formula; symmetry; theory; remark; result; experimental value
Ca2AlTaO6; P21/c; revPBE+D3; of the electrons alone, at long wavelengths; "RI 2.07; optical anisotropy Δn 0.0166"; -
corundum-type Mg4Ta2O9; -; HSE06; the highest polar mode's; zone-center TO phonon frequency 776 cm-1; -
Cs2AgBiBr6 double perovskite; -; r2SCAN+rVV10, harmonic; without LO-TO splitting; highest phonon wavenumber at q = 0 (without LO–TO splitting) 182 cm-1; highest zone-centre phonon = 175 cm⁻¹ (single crystal, Raman spectroscopy at 532 nm)
tetragonal spinel LiZnNbO4; P4322; r2SCAN+D4; -; calculated bandgap 3.44 eV; -
ZrI3; Pmmn; B3LYP; it relaxed far from the starting structure; calculated minimum vertical gap between the valence and conduction bands 1.77 eV; -
cubic KTaO3; -; PBEsol; -; "elastic stiffness constant C33 454 GPa; elastic stiffness constant C44 99.6 GPa; elastic stiffness constant C66 99.6 GPa"; C44 = 107.1 GPa
cubic double perovskite Ba2YbTaO6; -; PBE; -; magnetization M 0.10 Bohr magnetons per atom; -
TlHgCl3; Pnma; r²SCAN; -; "a-axis lattice constant 9.191 Å; unit-cell parameter b 4.362 Å; c lattice constant 14.116 Å"; a = 9.16, b = 4.355, c = 14.04 Å (powder X-ray diffraction, on the paper's own axes)